{"formula": "3C-BaRuO₃", "xc": "PBE", "ρ [g/cm^3]": 7.118, "mean nearest-neighbour (NN) spacing [angstrom]": 2.197, "lattice parameter along the a axis [angstrom]": 4.058, "average nearest-neighbor distance at the 12-coordinate Ba site [angstrom]": 2.869, "experiment": "a = 4.006 Å (powder X-ray diffraction)"}
{"formula": "In₄C₂Ge", "sg": "No. 160", "xc": "rev-vdW-DF2", "ρ [g/cm^3]": 6.356, "mean nearest-neighbour (NN) spacing [angstrom]": 2.430, "lattice parameter along the a axis [angstrom]": 3.579, "c-axis length [angstrom]": 39.29, "average distance from the In site to its first coordination shell [angstrom]": 2.368}